{"formula": "Sn2Si3C4Ge", "sg": "P3m1", "xc": "LAK", "remark": "doubtful: it includes the strain energy of another functional's geometry", "formation energy [eV per atom]": 0.25}
{"formula": "N-phase NaNbO3", "case": "+1.6% biaxial strain in the (0001) plane", "xc": "DFT (PBEsol)", "calculated smallest direct gap [eV]": 2.640, "observed": "unstrained NaNbO3 (Pbcm): smallest direct gap = 4.45 eV (295 K, spectroscopic ellipsometry)"}
{"formula": "RbTeSeO6", "sg": "Imma", "xc": "r2SCAN meta-GGA", "remark": "doubtful: it includes the strain energy of another functional's geometry", "formation energy [eV per atom]": -1.07}
{"formula": "Hf3Ni2Si3", "sg": "Cmcm", "case": "-2% biaxial strain in the (001) plane", "xc": "PET-OMat-S (machine-learned potential)", "volume [Å³ per atom]": 14.9, "observed": "unstrained Hf3Ni2Si3 (Cmcm): volume = 15.35 Å³/atom (diffraction)"}
{"formula": "Li2ZrF6", "sg": "P-31m", "case": "+1% biaxial strain in the (0001) plane, other dimensions held", "xc": "DFT (PBEsol)", "lowest optical phonon at the zone centre (negative if imaginary) [cm⁻¹]": 160.8, "mean electronic relative permittivity": 2.347, "long-wavelength refractive index (mean over directions)": 1.532, "birefringence (extraordinary less ordinary index)": 0.010}
{"formula": "pyrophanite (MnTiO3)", "sg": "R-3", "case": "-4.5% biaxial strain in the (0001) plane", "xc": "rSCAN", "largest spin moment on one atom [μB]": 3.936, "observed": "unstrained MnTiO3 (trigonal, R-3): ordered moment = 4.55 μB (for Mn, 4.2 K)"}
{"formula": "ordered CaZr0.5Ti0.5O3", "sg": "Amm2", "xc": "DFT (PBEsol)", "calculated smallest direct gap [eV]": 2.804}
{"formula": "HfSi5N8", "sg": "Pm", "case": "+1.2% biaxial strain in the (001) plane", "xc": "DFT (PBEsol)", "lattice constant a [Å]": 7.865, "lattice constant b [Å]": 3.022, "lattice constant c [Å]": 7.785, "density [g/cm³]": 4.410, "mean distance to the nearest neighbour [Å]": 1.758, "shortest distance from N to its first shell of neighbours [Å]": 1.691}
{"formula": "ordered In0.5Ga0.5S0.25Se0.75", "sg": "P3m1", "xc": "HSE06@PBE", "calculated band gap [eV]": 1.09}
{"formula": "Mg4Ag3Au", "sg": "Im-3m", "case": "-0.75% biaxial strain in the (001) plane", "xc": "r2SCAN meta-GGA", "remark": "doubtful: the k-mesh, or the interpolation on it, may be too coarse", "volume [Å³ per atom]": 17.7}
{"formula": "Si8GeCSn6", "sg": "Cm", "case": "+0.8% uniaxial strain along [001]", "xc": "DFT (PBE)", "volume [Å³ per atom]": 24.4}
{"formula": "ordered Si0.5Ge2.5N4", "sg": "Pm", "xc": "DFT (PBEsol)", "shortest distance from Si to its first shell of neighbours [Å]": 1.742, "longest distance from Si to its first shell of neighbours [Å]": 1.788}
{"formula": "ordered Sr0.5Ba0.5RuO3", "sg": "P4/mmm", "case": "-1.5% biaxial strain in the (001) plane", "xc": "revPBE", "density of states within about 0.2 eV of the Fermi level [states/eV per atom]": 0.494, "spin polarisation near the Fermi level [%]": 2.26, "largest spin moment on one atom [μB]": 0.883}
{"formula": "SrCu2Sb2", "sg": "P4/nmm", "case": "-1% biaxial strain in the (001) plane", "xc": "rev-vdW-DF2", "density of states within about 0.2 eV of the Fermi level [states/eV per atom]": 0.306, "energy relative to the unstrained cell [meV/atom]": 0.616, "mean in-plane stress, positive in tension [GPa]": -0.820}
{"formula": "LiBiTe2", "sg": "R-3m", "xc": "DFT (PBE)", "remark": "without LO-TO splitting", "highest zone-center phonon frequency [cm⁻¹]": 182}
{"formula": "1T-HfSe2", "case": "+1.2% shear strain between [11-20] and [0001]", "xc": "DFT (PBE)", "calculated band gap [eV]": 0.22, "observed": "unstrained HfSe2 (CdI2 type, P-3m1): band gap = 1.13 eV (indirect, optical absorption)"}